DFT results

## Mg4VO5 (R-3m), temperature: 300
r²SCAN+U results
remark: without scattering by spins
largest principal value of the r2SCAN+U BTE lattice thermal conductivity tensor at 300 K: 30.60 W/mK
average lattice thermal conductivity of the isotopically pure crystal at 300 K (BTE, r2SCAN+U): 28.77 W/mK
BTE-calculated LTC along the a axis at 300 K using r2SCAN+U: 30.60 W/mK
lattice thermal conductivity along the b axis at 300 K (BTE, r2SCAN+U): 30.60 W/mK
phonon thermal conductivity in the c direction at 300 K from the BTE with r2SCAN+U force constants: 17.80 W/mK

## CaGaTi(PO4)3 (R3c), temperature: 300
r²SCAN+U results
largest principal value of the r2SCAN+U BTE lattice thermal conductivity tensor at 300 K: 1.87 W/mK
average lattice thermal conductivity of the isotopically pure crystal at 300 K (BTE, r2SCAN+U): 1.81 W/mK
relative weight of four-phonon processes in the scattering of heat-conducting phonons at 300 K (r2SCAN+U Boltzmann transport): 30.3 %
thermal-conductivity-weighted median phonon mean free path Λ50 at 300 K (Boltzmann transport, r2SCAN with Hubbard U): 4.9 nm
BTE-calculated LTC along the a axis at 300 K using r2SCAN+U: 1.87 W/mK
lattice thermal conductivity along the b axis at 300 K (BTE, r2SCAN+U): 1.87 W/mK

## Na2Ni3O6 (C2/m), temperature: 300
r²SCAN+U results
remark: without scattering by spins
largest principal value of the r2SCAN+U BTE lattice thermal conductivity tensor at 300 K: 15.90 W/mK
average lattice thermal conductivity of the isotopically pure crystal at 300 K (BTE, r2SCAN+U): 11.60 W/mK
BTE-calculated LTC along the a axis at 300 K using r2SCAN+U: 15.90 W/mK
lattice thermal conductivity along the b axis at 300 K (BTE, r2SCAN+U): 14.14 W/mK
phonon thermal conductivity in the c direction at 300 K from the BTE with r2SCAN+U force constants: 5.21 W/mK

## Ti2VO4 (C2/m), temperature: 300
r²SCAN+U results
remark: without scattering by spins
largest principal value of the r2SCAN+U BTE lattice thermal conductivity tensor at 300 K: 22.12 W/mK
average lattice thermal conductivity of the isotopically pure crystal at 300 K (BTE, r2SCAN+U): 19.20 W/mK
BTE-calculated LTC along the a axis at 300 K using r2SCAN+U: 13.91 W/mK
lattice thermal conductivity along the b axis at 300 K (BTE, r2SCAN+U): 20.89 W/mK
phonon thermal conductivity in the c direction at 300 K from the BTE with r2SCAN+U force constants: 21.70 W/mK

## Bi2MgMnO6 (P21/c), temperature: 300, grain: 50
r²SCAN+U results
remark: without scattering by spins
largest principal value of the r2SCAN+U BTE lattice thermal conductivity tensor at 300 K: 1.87 W/mK
average lattice thermal conductivity of the isotopically pure crystal at 300 K (BTE, r2SCAN+U): 1.65 W/mK
BTE-calculated LTC along the a axis at 300 K using r2SCAN+U: 1.85 W/mK
lattice thermal conductivity along the b axis at 300 K (BTE, r2SCAN+U): 1.45 W/mK
phonon thermal conductivity in the c direction at 300 K from the BTE with r2SCAN+U force constants: 1.71 W/mK

## LaMoO3 (Pnma), temperature: 300
r²SCAN+U results
remark: without scattering by spins
largest principal value of the r2SCAN+U BTE lattice thermal conductivity tensor at 300 K: 5.37 W/mK
average lattice thermal conductivity of the isotopically pure crystal at 300 K (BTE, r2SCAN+U): 5.28 W/mK
BTE-calculated LTC along the a axis at 300 K using r2SCAN+U: 5.29 W/mK
lattice thermal conductivity along the b axis at 300 K (BTE, r2SCAN+U): 5.02 W/mK
phonon thermal conductivity in the c direction at 300 K from the BTE with r2SCAN+U force constants: 5.37 W/mK

## BaSr2Y2Cu2PtO10 (C2/m), temperature: 300, grain: 50
r²SCAN+U results
remark: without scattering by spins
largest principal value of the r2SCAN+U BTE lattice thermal conductivity tensor at 300 K: 1.71 W/mK
average lattice thermal conductivity of the isotopically pure crystal at 300 K (BTE, r2SCAN+U): 1.57 W/mK
BTE-calculated LTC along the a axis at 300 K using r2SCAN+U: 1.47 W/mK
lattice thermal conductivity along the b axis at 300 K (BTE, r2SCAN+U): 1.71 W/mK
phonon thermal conductivity in the c direction at 300 K from the BTE with r2SCAN+U force constants: 1.64 W/mK

## bunsenite (NiO), temperature: 300
r²SCAN+U results
remark: without scattering by spins
largest principal value of the r2SCAN+U BTE lattice thermal conductivity tensor at 300 K: 42.02 W/mK
average lattice thermal conductivity of the isotopically pure crystal at 300 K (BTE, r2SCAN+U): 43.73 W/mK
BTE-calculated LTC along the a axis at 300 K using r2SCAN+U: 42.02 W/mK
lattice thermal conductivity along the b axis at 300 K (BTE, r2SCAN+U): 42.02 W/mK
phonon thermal conductivity in the c direction at 300 K from the BTE with r2SCAN+U force constants: 42.02 W/mK
experiment: thermal conductivity = 0.37 W/(cm K) (single crystal, 310 K), thermal conductivity = 30 W/(m K) (300 K)

## layered LiCrO2, temperature: 300
r²SCAN+U results
remark: without scattering by spins
largest principal value of the r2SCAN+U BTE lattice thermal conductivity tensor at 300 K: 20.34 W/mK
average lattice thermal conductivity of the isotopically pure crystal at 300 K (BTE, r2SCAN+U): 15.59 W/mK
BTE-calculated LTC along the a axis at 300 K using r2SCAN+U: 20.34 W/mK
lattice thermal conductivity along the b axis at 300 K (BTE, r2SCAN+U): 20.34 W/mK
phonon thermal conductivity in the c direction at 300 K from the BTE with r2SCAN+U force constants: 5.34 W/mK

## MgMo2O4 (Fd-3m), temperature: 300
r²SCAN+U results
remark: without scattering by spins
largest principal value of the r2SCAN+U BTE lattice thermal conductivity tensor at 300 K: 19.01 W/mK
average lattice thermal conductivity of the isotopically pure crystal at 300 K (BTE, r2SCAN+U): 18.43 W/mK
BTE-calculated LTC along the a axis at 300 K using r2SCAN+U: 16.93 W/mK
lattice thermal conductivity along the b axis at 300 K (BTE, r2SCAN+U): 16.93 W/mK
phonon thermal conductivity in the c direction at 300 K from the BTE with r2SCAN+U force constants: 19.01 W/mK

## VB2O4 (P21/c), temperature: 300, grain: 50
r²SCAN+U+rVV10 results
remark: without scattering by spins
largest principal value of the r2SCAN+U BTE lattice thermal conductivity tensor at 300 K: 9.77 W/mK
average lattice thermal conductivity of the isotopically pure crystal at 300 K (BTE, r2SCAN+U): 7.84 W/mK
BTE-calculated LTC along the a axis at 300 K using r2SCAN+U: 6.93 W/mK
lattice thermal conductivity along the b axis at 300 K (BTE, r2SCAN+U): 9.77 W/mK
phonon thermal conductivity in the c direction at 300 K from the BTE with r2SCAN+U force constants: 6.50 W/mK

## Sr2MnO4 (I4/mmm), temperature: 300
r²SCAN+U results
remark: without scattering by spins
largest principal value of the r2SCAN+U BTE lattice thermal conductivity tensor at 300 K: 11.81 W/mK
average lattice thermal conductivity of the isotopically pure crystal at 300 K (BTE, r2SCAN+U): 10.49 W/mK
BTE-calculated LTC along the a axis at 300 K using r2SCAN+U: 11.81 W/mK
lattice thermal conductivity along the b axis at 300 K (BTE, r2SCAN+U): 11.81 W/mK
phonon thermal conductivity in the c direction at 300 K from the BTE with r2SCAN+U force constants: 7.72 W/mK

## MnAl2O4 spinel (Fd-3m), temperature: 300
r²SCAN+U results
remark: without scattering by spins
largest principal value of the r2SCAN+U BTE lattice thermal conductivity tensor at 300 K: 18.79 W/mK
average lattice thermal conductivity of the isotopically pure crystal at 300 K (BTE, r2SCAN+U): 18.82 W/mK
BTE-calculated LTC along the a axis at 300 K using r2SCAN+U: 18.79 W/mK
lattice thermal conductivity along the b axis at 300 K (BTE, r2SCAN+U): 18.79 W/mK
phonon thermal conductivity in the c direction at 300 K from the BTE with r2SCAN+U force constants: 18.79 W/mK

## AlCrW2O8 (Cm), temperature: 300
r²SCAN+U results
remark: without scattering by spins
largest principal value of the r2SCAN+U BTE lattice thermal conductivity tensor at 300 K: 23.53 W/mK
average lattice thermal conductivity of the isotopically pure crystal at 300 K (BTE, r2SCAN+U): 18.19 W/mK
BTE-calculated LTC along the a axis at 300 K using r2SCAN+U: 19.62 W/mK
lattice thermal conductivity along the b axis at 300 K (BTE, r2SCAN+U): 15.67 W/mK
phonon thermal conductivity in the c direction at 300 K from the BTE with r2SCAN+U force constants: 18.56 W/mK

## MnVO4 (C2/c), temperature: 300
r²SCAN+U results
remark: without scattering by spins
largest principal value of the r2SCAN+U BTE lattice thermal conductivity tensor at 300 K: 11.38 W/mK
average lattice thermal conductivity of the isotopically pure crystal at 300 K (BTE, r2SCAN+U): 8.17 W/mK
BTE-calculated LTC along the a axis at 300 K using r2SCAN+U: 9.58 W/mK
lattice thermal conductivity along the b axis at 300 K (BTE, r2SCAN+U): 8.63 W/mK
phonon thermal conductivity in the c direction at 300 K from the BTE with r2SCAN+U force constants: 5.78 W/mK

## La2MgMnO6 (P21/c), temperature: 300, grain: 20
r²SCAN+U results
remark: without scattering by spins
largest principal value of the r2SCAN+U BTE lattice thermal conductivity tensor at 300 K: 4.30 W/mK
average lattice thermal conductivity of the isotopically pure crystal at 300 K (BTE, r2SCAN+U): 3.83 W/mK
BTE-calculated LTC along the a axis at 300 K using r2SCAN+U: 4.29 W/mK
lattice thermal conductivity along the b axis at 300 K (BTE, r2SCAN+U): 3.97 W/mK
phonon thermal conductivity in the c direction at 300 K from the BTE with r2SCAN+U force constants: 3.16 W/mK

## Mg3WO6 (R-3), temperature: 300
r²SCAN+U results
largest principal value of the r2SCAN+U BTE lattice thermal conductivity tensor at 300 K: 3.85 W/mK
average lattice thermal conductivity of the isotopically pure crystal at 300 K (BTE, r2SCAN+U): 3.72 W/mK
relative weight of four-phonon processes in the scattering of heat-conducting phonons at 300 K (r2SCAN+U Boltzmann transport): 7.0 %
thermal-conductivity-weighted median phonon mean free path Λ50 at 300 K (Boltzmann transport, r2SCAN with Hubbard U): 30.1 nm
BTE-calculated LTC along the a axis at 300 K using r2SCAN+U: 3.85 W/mK
lattice thermal conductivity along the b axis at 300 K (BTE, r2SCAN+U): 3.85 W/mK

## KMn3O6 (Cm), temperature: 300
r²SCAN+U results
remark: without scattering by spins
largest principal value of the r2SCAN+U BTE lattice thermal conductivity tensor at 300 K: 14.52 W/mK
average lattice thermal conductivity of the isotopically pure crystal at 300 K (BTE, r2SCAN+U): 9.64 W/mK
BTE-calculated LTC along the a axis at 300 K using r2SCAN+U: 12.57 W/mK
lattice thermal conductivity along the b axis at 300 K (BTE, r2SCAN+U): 14.52 W/mK
phonon thermal conductivity in the c direction at 300 K from the BTE with r2SCAN+U force constants: 2.34 W/mK

## Ni2FeSbO6 (R3), temperature: 300
r²SCAN+U results
remark: without scattering by spins
largest principal value of the r2SCAN+U BTE lattice thermal conductivity tensor at 300 K: 13.34 W/mK
average lattice thermal conductivity of the isotopically pure crystal at 300 K (BTE, r2SCAN+U): 12.79 W/mK
BTE-calculated LTC along the a axis at 300 K using r2SCAN+U: 12.33 W/mK
lattice thermal conductivity along the b axis at 300 K (BTE, r2SCAN+U): 12.33 W/mK
phonon thermal conductivity in the c direction at 300 K from the BTE with r2SCAN+U force constants: 13.34 W/mK

## spinel MnFe2O4, temperature: 300
r²SCAN+U results
remark: without scattering by spins
largest principal value of the r2SCAN+U BTE lattice thermal conductivity tensor at 300 K: 17.52 W/mK
average lattice thermal conductivity of the isotopically pure crystal at 300 K (BTE, r2SCAN+U): 17.56 W/mK
BTE-calculated LTC along the a axis at 300 K using r2SCAN+U: 17.52 W/mK
lattice thermal conductivity along the b axis at 300 K (BTE, r2SCAN+U): 17.52 W/mK
phonon thermal conductivity in the c direction at 300 K from the BTE with r2SCAN+U force constants: 17.52 W/mK

## Ti3GeO8 (Cmmm), temperature: 300
r²SCAN+U+rVV10 results
largest principal value of the r2SCAN+U BTE lattice thermal conductivity tensor at 300 K: 9.94 W/mK
average lattice thermal conductivity of the isotopically pure crystal at 300 K (BTE, r2SCAN+U): 8.55 W/mK
relative weight of four-phonon processes in the scattering of heat-conducting phonons at 300 K (r2SCAN+U Boltzmann transport): 13.4 %
thermal-conductivity-weighted median phonon mean free path Λ50 at 300 K (Boltzmann transport, r2SCAN with Hubbard U): 8.3 nm
BTE-calculated LTC along the a axis at 300 K using r2SCAN+U: 6.99 W/mK
lattice thermal conductivity along the b axis at 300 K (BTE, r2SCAN+U): 9.94 W/mK

## double perovskite Ba2NiMoO6, temperature: 300
r²SCAN+U results
remark: without scattering by spins
largest principal value of the r2SCAN+U BTE lattice thermal conductivity tensor at 300 K: 6.59 W/mK
average lattice thermal conductivity of the isotopically pure crystal at 300 K (BTE, r2SCAN+U): 6.69 W/mK
BTE-calculated LTC along the a axis at 300 K using r2SCAN+U: 6.59 W/mK
lattice thermal conductivity along the b axis at 300 K (BTE, r2SCAN+U): 6.59 W/mK
phonon thermal conductivity in the c direction at 300 K from the BTE with r2SCAN+U force constants: 6.59 W/mK